Computed values

At the hybrid DFT (HSE06) level, the cadmium mercury selenide Cd5Hg2Se7 (space group R3m) (remark: doubtful: it includes the strain energy of another functional's geometry) shows an E_f of -0.63 eV atom⁻¹.
According to MACE-MPA-0 (machine-learned potential), Y4Hf3Ti3O18 (space group Cm) has an E_f of -3.46 eV atom⁻¹.
According to BEEF-vdW, MnFe11Pt4Pd2Ni2 (space group I4mm) (remark: doubtful: it includes the strain energy of another functional's geometry) has an E_f of -0.03 eV atom⁻¹.
At the mBEEF level, the cesium tantalum bromide CsTaBr3 (space group P63/mmc) (remark: doubtful: it includes the strain energy of another functional's geometry) shows an E_f of -1.07 eV atom⁻¹.
At the LAK level, ZrSc3N4 (space group Pm-3m) shows an E_f of -2.08 eV atom⁻¹.
At the DFT (r2SCAN) level, intermetallic WIr2 (space group C2/m) shows an E_f of -0.22 eV atom⁻¹.
At the DFT (LDA) level, O5 Sn2 Te1 (space group P-421c) (remark: doubtful: it includes the strain energy of another functional's geometry) shows an E_f of -1.29 eV atom⁻¹.
At the DFT (PBEsol) level, Ta2Co3Al (space group P4/mmm) shows an E_f of -0.32 eV atom⁻¹.
According to DFT (LDA), the cesium sodium iron iodide Cs2NaFeI6 (space group P-3m1) (remark: doubtful: it includes the strain energy of another functional's geometry) has an E_f of -1.18 eV atom⁻¹.
At the MACE-MPA-0 (machine-learned potential) level, vanadium-gallium (V3Ga) (space group P63/mmc) shows an E_f of -0.13 eV atom⁻¹.
At the DFT (r2SCAN) level, Ge1 Na1 Sb1 (space group P63mc) shows an E_f of -0.25 eV atom⁻¹.
According to MACE-MPA-0 (machine-learned potential), Ta6GaAl (space group P-6m2) has an E_f of -0.07 eV atom⁻¹.
At the hybrid DFT (HSE06) level, the lead tin mercury telluride PbSn2HgTe4 (space group Imma) (Imma order with 62% unlike pairs) (remark: doubtful: it includes the strain energy of another functional's geometry) shows an E_f of -0.25 eV atom⁻¹.
At the hybrid DFT (HSE06) level, intermetallic TaCo4Al5 (space group P4/mmm) shows an E_f of -0.42 eV atom⁻¹.
At the TM level, ZrNiPdSi2 (space group I-4m2) shows an E_f of -0.87 eV atom⁻¹.
According to r²SCAN-L, Br2 Cl1 H1 Tl4 (space group P2/m) has an E_f of -0.70 eV atom⁻¹.
At the DFT (PBEsol) level, the vanadium iron germanide VFe2Ge (space group I4/mmm) shows an E_f of -0.34 eV atom⁻¹.
At the mBEEF level, intermetallic Ca3ScPt4 (space group P4/mmm) (remark: doubtful: it includes the strain energy of another functional's geometry) shows an E_f of -0.96 eV atom⁻¹.
At the DFT (r2SCAN) level, O8 Pt1 S2 (space group C2/m) (remark: doubtful: it includes the strain energy of another functional's geometry) shows an E_f of -1.06 eV atom⁻¹.
At the DFT (PBEsol) level, intermetallic SrCu3Al2 (space group P6/mmm) shows an E_f of -0.21 eV atom⁻¹.
At the WC level, TiCo6Ge6 (space group P6/mmm) (remark: doubtful: it includes the strain energy of another functional's geometry) shows an E_f of -0.36 eV atom⁻¹.
According to SevenNet-0 (machine-learned potential), V6SnPb (space group Pm-3) has an E_f of 0.11 eV atom⁻¹.
According to rVV10, C4 O2 S4 (space group P21/c) has an E_f of -0.26 eV atom⁻¹.
At the GAM level, RuPt2AgAu4 (space group R-3m) (remark: doubtful: it includes the strain energy of another functional's geometry) shows an E_f of 0.22 eV atom⁻¹.
According to DFT (r2SCAN), CsCaI3 (space group Cmcm) has an E_f of -1.99 eV atom⁻¹.
According to DFT (r2SCAN), MnMoO4 (space group P4/nbm) (remark: not the ground state) has an E_f of -2.12 eV atom⁻¹. Measurements on MnMoO4 (C2/m) find a formation enthalpy of -1190 kJ/mol (298 K, thermochemical tables).
According to MACE-MPA-0 (machine-learned potential), intermetallic YHf2Al4 (space group I4/mmm) has an E_f of -0.44 eV atom⁻¹.
At the DFT (PBEsol) level, ordered Hf0.2Ti0.8W (space group P4/mmm) shows an E_f of 0.10 eV atom⁻¹.
At the RPA@r²SCAN level, intermetallic Al4W2Mo3 (space group P-3m1) shows an E_f of 0.07 eV atom⁻¹.
According to DFT (PBEsol), intermetallic Ru5NiCu4 (space group P3m1) has an E_f of 0.20 eV atom⁻¹.
At the r²SCAN+rVV10 level, C16H14IN3S2 (space group P1) shows an E_f of 0.01 eV atom⁻¹.
According to DFT (r2SCAN), the cobalt iron arsenide CoFeAs (space group F-43m) (remark: doubtful) has an E_f of 0.15 eV atom⁻¹.